First-principles data

Experiment gives AlVCo2 (Fm-3m) an ordered moment of 0.92 μB (for Co) and a net moment of 0.487 μB/atom. Calculations on L21 AlVCo₂ with DFT (r2SCAN) yield a highest magnetic moment on any atom of 1.12 μB, a magnetic polarization J of 0.50 T, a Fermi-level spin polarization magnitude of 100 % and an E(lowest non-FM order) − E(FM) of 106 meV per magnetic atom.

With r2SCAN+rVV10, we obtain for HfPdF₆ (space group R3̄) a highest magnetic moment on any atom of 1.46 μB, a magnetic polarization J of 0.00 T and an E(lowest non-FM order) − E(FM) of -5 meV per magnetic atom.

Calculations on Co₂Pr₂Si₂I (space group P2₁/m) with DFT (r2SCAN) (remark: 4f moments left out; the magnetic order is undecided) yield a highest magnetic moment on any atom of 0.40 μB, a magnetic polarization J of 0.00 T, a Fermi-level spin polarization magnitude of 0.0 % and an E(lowest non-FM order) − E(FM) of -1 meV per magnetic atom.

Calculations on Ir2AlSi (space group I4/mmm) with DFT (r2SCAN) (remark: the magnetic order is undecided) yield a highest magnetic moment on any atom of 0.24 μB, a magnetic polarization J of 0.00 T, a Fermi-level spin polarization magnitude of 0.0 % and an E(lowest non-FM order) − E(FM) of -0.5 meV per magnetic atom.

Calculations on InPd₂Dy₅ (space group P4/mmm) with DFT (r2SCAN) (remark: 4f moments left out; the magnetic order is undecided) yield a highest magnetic moment on any atom of 0.31 μB, a magnetic polarization J of 0.12 T, a Fermi-level spin polarization magnitude of 1 % and an E(lowest non-FM order) − E(FM) of 4 meV per magnetic atom.

With DFT (r2SCAN), we obtain for ScLaGe (space group I4/mmm) (remark: the magnetic order is undecided) a highest magnetic moment on any atom of 0.26 μB, a magnetic polarization J of 0.15 T, a Fermi-level spin polarization magnitude of 61 % and an E(lowest non-FM order) − E(FM) of 4 meV per magnetic atom.

With DFT (r2SCAN), we obtain for Gd₂CeO₄Cl (space group I4̄m2) (remark: the magnetic order is undecided) a highest magnetic moment on any atom of 6.80 μB, a magnetic polarization J of 0.00 T, a Fermi-level spin polarization magnitude of 0.0 % and an E(lowest non-FM order) − E(FM) of -11.5 meV per magnetic atom.

With DFT (r2SCAN), we obtain for GdY2Hg3 (space group P4/mmm) (remark: the magnetic order is undecided) a highest magnetic moment on any atom of 7.35 μB, a magnetic polarization J of 0.59 T, a Fermi-level spin polarization magnitude of 29 % and an E(lowest non-FM order) − E(FM) of 2 meV per magnetic atom.

Calculations on CaNdNi2 (space group P3m1) with DFT (r2SCAN) (remark: 4f moments left out) yield a highest magnetic moment on any atom of 0.41 μB, a magnetic polarization J of 0.00 T, a Fermi-level spin polarization magnitude of 0.0 % and an E(lowest non-FM order) − E(FM) of -7 meV per magnetic atom.

Calculations on Ni2Cu3Zn (space group P4mm) with DFT (r2SCAN) (remark: the magnetic order is undecided) yield a highest magnetic moment on any atom of 0.54 μB, a magnetic polarization J of 0.00 T, a Fermi-level spin polarization magnitude of 0.0 % and an E(lowest non-FM order) − E(FM) of -2 meV per magnetic atom.

With DFT (r2SCAN), we obtain for NpSrN₂ (space group R3̄m) a highest magnetic moment on any atom of 2.71 μB, a magnetic polarization J of 0.53 T, a Fermi-level spin polarization magnitude of 100 % and an E(lowest non-FM order) − E(FM) of 6 meV per magnetic atom.

Experiment gives Pt3U (phase not stated) an ordered moment of 0.02 μB (for U, low temperature ordered moment). With DFT (r2SCAN), we obtain for Pt₃U (space group R3̄m) a highest magnetic moment on any atom of 1.89 μB, a magnetic polarization J of 0.34 T, a Fermi-level spin polarization magnitude of 88 % and an E(lowest non-FM order) − E(FM) of 22 meV per magnetic atom.

With DFT-PBEsol, we obtain for Ir₂Sr₂I (space group P6̄m2) (remark: the magnetic order is undecided) a highest magnetic moment on any atom of 0.13 μB, a magnetic polarization J of 0.02 T, a Fermi-level spin polarization magnitude of 5 % and an E(lowest non-FM order) − E(FM) of 1 meV per magnetic atom.

With DFT (r2SCAN), we obtain for IrRu₃Zr₂ (space group P6₃/mmc) (remark: the magnetic order is undecided) a highest magnetic moment on any atom of 0.16 μB, a magnetic polarization J of 0.04 T, a Fermi-level spin polarization magnitude of 14 % and an E(lowest non-FM order) − E(FM) of 1 meV per magnetic atom.

With DFT (r2SCAN), we obtain for NiCoSc (space group P3m1) (remark: the magnetic order is undecided) a highest magnetic moment on any atom of 1.67 μB, a magnetic polarization J of 0.38 T, a Fermi-level spin polarization magnitude of 36 % and an E(lowest non-FM order) − E(FM) of 4 meV per magnetic atom.

With DFT (r2SCAN), we obtain for PdNi₈Ca₃ (space group R3̄m) (remark: the magnetic order is undecided) a highest magnetic moment on any atom of 0.53 μB, a magnetic polarization J of 0.21 T, a Fermi-level spin polarization magnitude of 50 % and an E(lowest non-FM order) − E(FM) of -0.1 meV per magnetic atom.

With DFT-PBE, we obtain for Cr₂ThGe₂C (space group P4/mmm) a highest magnetic moment on any atom of 0.54 μB, a magnetic polarization J of 0.00 T, a Fermi-level spin polarization magnitude of 0.0 % and an E(lowest non-FM order) − E(FM) of -13 meV per magnetic atom.

When RuGdSi (P4/nmm) is measured, the saturation moment per atom is 2.3 μB (CeFeSi type, 4 K, approximate, field-oriented free powder, magnetometry). With DFT (r2SCAN), we obtain for RuGdSi (space group P4/nmm) a highest magnetic moment on any atom of 7.22 μB, a magnetic polarization J of 1.52 T, a Fermi-level spin polarization magnitude of 4 % and an E(lowest non-FM order) − E(FM) of 26 meV per magnetic atom.

Experiment gives Cu3YBa2O6 (P4/mmm) an ordered moment of 0.64 μB (tetragonal, for Cu, Cu(2) plane site, neutron diffraction). Calculations on tetragonal Cu₃YBa₂O₆ with DFT (r2SCAN) yield a highest magnetic moment on any atom of 0.50 μB, a magnetic polarization J of 0.00 T and an E(lowest non-FM order) − E(FM) of -62 meV per magnetic atom.

With DFT (r2SCAN), we obtain for PrRhGe (space group P4/nmm) (remark: 4f moments left out) a highest magnetic moment on any atom of 0.07 μB, a magnetic polarization J of 0.04 T, a Fermi-level spin polarization magnitude of 46 % and an E(lowest non-FM order) − E(FM) of 13 meV per magnetic atom.

With r2SCAN+rVV10, we obtain for CrBrCl₂ (space group C2/m) (remark: the magnetic order is undecided) a highest magnetic moment on any atom of 2.72 μB, a magnetic polarization J of 0.37 T and an E(lowest non-FM order) − E(FM) of 0.0 meV per magnetic atom.

Calculations on Cs3Rb4GdO5 (space group P1) with DFT (r2SCAN) (remark: the magnetic order is undecided) yield a highest magnetic moment on any atom of 6.81 μB, a magnetic polarization J of 0.24 T and an E(lowest non-FM order) − E(FM) of 0.0 meV per magnetic atom.

With DFT (r2SCAN), we obtain for Y5Pd2Tl (space group I4/mcm) a highest magnetic moment on any atom of 0.05 μB, a magnetic polarization J of 0.04 T and a Fermi-level spin polarization magnitude of 1 %.

With r2SCAN+rVV10, we obtain for NiLiN (space group Pmma) a highest magnetic moment on any atom of 0.55 μB, a magnetic polarization J of 0.00 T, a Fermi-level spin polarization magnitude of 0.0 % and an E(lowest non-FM order) − E(FM) of -8.4 meV per magnetic atom.